4H-SnS2 (P63mc) by PET-OMat-S+D3(BJ) (machine-learned potential) → formation energy -0.5 eV/atom; vs experiment: SnS2 (P-3m1): formation enthalpy -167 kJ/mol (298 K)
strontium copper nickel arsenide SrCuNiAs2 (I-4m2) by GGA-PBEsol → a 4.138 Å, length of lattice vector c 10.33 Å, theoretical density 6.752 g/cm³, nearest-neighbor distance averaged over all atoms 2.569 Å, minimum distance between any two atoms 2.404 Å
copper germanium selenide(010) (Cc), film thickness 6.0 Å by r²SCAN → nearest-neighbor distance averaged over all atoms 2.368 Å, slab thickness between the outermost nuclei 4.471 Å, minimum distance between any two atoms 2.339 Å
tetragonal molybdenum dioxide(100), film thickness 4.7 Å by GGA-PBE → surface energy γ 1.2 J m⁻²
Al (Fm-3m), neutral O interstitial, 27-atom cell, from the pure elements by GGA-PBEsol → defect formation energy -3.6 eV
Ni2PClBr2 (Pmm2), sheet, 1 layer by LDA → magnetization M 0.2 μ_B/atom
Ni-Ag compound NiAg3 (Pm-3m), (111) slab, film thickness 9.0 Å by r²SCAN → work function 4.6 eV
tungsten titanium oxide WTiO4 (Imm2), (100) slab, film thickness 8.0 Å by GGA-PBE (remark: doubtful) → magnetization M 0.1 μ_B/atom
CuPt-type InGaAs2, Zn_In, 1 of 7 replaced by revPBE (remark: doubtful: it includes the strain energy of another functional's geometry) → ΔE_sub 0.7 eV
strontium copper oxide SrCu2O3 (Pmmn), Lu_Sr, 1 of 8 replaced by GGA-PBE → a 3.997 Å, cell length b 11.51 Å, length of lattice vector c 3.516 Å, average distance from the impurity site to the 8 nearest atoms 2.424 Å, lattice volume change on a per-atom basis -1.748 %
Fe-Co-Ni compound Fe2CoNi (P4/mmm), (110) slab, film thickness 6.2 Å by GGA-PBE → magnetization M 2.0 μ_B/atom
NbWSi4 (Cmmm), (100) surface, 6.9 Å film by vdW-DF-cx → work function 4.1 eV
Pt-Cu compound PtCu4 (Immm), (001) slab, film thickness 19.7 Å by MEAM (force field) → surface energy γ 1.4 J m⁻²
cubic barium tin oxide by GGA-PBEsol → average volume per atom 14 Å^3/atom; vs experiment: volume 13.87 Å³/atom (diffraction)
B5N2P2As (Cm), neutral V_As, 40-atom supercell, referenced to the pure elements by r²SCAN (remark: doubtful: it includes the strain energy of another functional's geometry) → defect formation energy 3.0 eV
tantala (Cmmm) by GGA-PBEsol → calculated bandgap energy 2.1 eV; vs experiment: Ta2O5 (phase not stated): band gap 4.0 eV (n-type)
indium gallium nitride In3GaN4 (Cm), (010) slab, film thickness 3.4 Å by optB88-vdW → ionization energy 5.4 eV
vanadium tungsten silicide VWSi4 (C2/m), (110) slab, film thickness 8.9 Å by GGA-PBE → density of states within about 0.2 eV of the Fermi energy 0.605 states/eV per atom
scandium indium aluminum nitride Sc2InAl2N5 (R3m) by PET-OMat-S (machine-learned potential) → elastic constant C44 109.8 GPa, VRH Poisson's ratio 0.248
LiIr3 (Imm2), (100) surface, 4.0 Å film by GGA-PBEsol → density of states within about 0.2 eV of the Fermi energy 1.291 states/eV per atom
CuAl2-type Ta2Ni(101), film thickness 7.5 Å by GGA-PBE (remark: doubtful: it includes the strain energy of another functional's geometry) → surface energy γ 3.0 J m⁻²
nickel(001) (Fm-3m), film thickness 10.6 Å by GGA-PBE (remark: doubtful) → DOS at E_F 1.682 states/eV per atom
manganese phosphide, (100) slab, ca. 10 Å thick by r²SCAN → density of states within about 0.2 eV of the Fermi energy 0.486 states/eV per atom, spin polarization near the Fermi level -13.01 %, largest single-site spin moment (m_max) 2.660 Bohr magnetons
wurtzite HgSe (P63mc), (11-20) surface, 6.5 Å film by GGA-PBE (remark: doubtful: it includes the strain energy of another functional's geometry) → surface energy γ 0.1 J m⁻²
WMoS2Se2 (Pm) by vdW-DF-cx → calculated max. energy gap near E_F 0.773 eV, calculated gap between the highest occupied and lowest unoccupied levels 0.773 eV; vs experiment: WMoS2Se2 (alloy, P63/mmc): optical gap 1.74 eV (nanostructure, UV-Vis absorbance)
Cd2STe (P3m1) by LDA → a 4.305 Å, length of lattice vector c 7.084 Å
alpha-PbO (P4/nmm), sheet, 1 layer by PBE0@PBE → calculated bandgap energy 4.3 eV; vs experiment: bulk PbO (tetragonal, P4/nmm): band gap 1.9 eV (indirect)
TaMoS3Te (P3m1), Bi_Ta, 1 of 4 replaced by PBE+D3(BJ) → a 3.391 Å, length of lattice vector c 12.30 Å, average distance from the impurity site to the 6 nearest atoms 2.694 Å, lattice volume change on a per-atom basis 4.716 %
magnesium cadmium zinc oxide MgCdZn4O6 (Pmm2), Ga_Zn (site 2 of 2), 1 of 8 replaced by GGA-PBEsol → a 3.270 Å, cell length b 9.914 Å, length of lattice vector c 4.647 Å, average distance from the impurity site to the 4 nearest atoms 1.886 Å, lattice volume change on a per-atom basis 0.591 %
PbSiGe2(11-20) (P3m1), film thickness 8.3 Å by GGA-PBEsol → nearest-neighbor distance averaged over all atoms 2.469 Å, slab thickness between the outermost nuclei 7.029 Å, minimum distance between any two atoms 2.352 Å
potassium lanthanum hafnium oxide KLaHf2O6 (I-42m) by GGA-PBEsol (remark: doubtful) → m_e* 1.95 m0
Cu2TlTe2 (I4/mmm), (101) surface, 11.7 Å film by r²SCAN → density of states within about 0.2 eV of the Fermi energy 0.419 states/eV per atom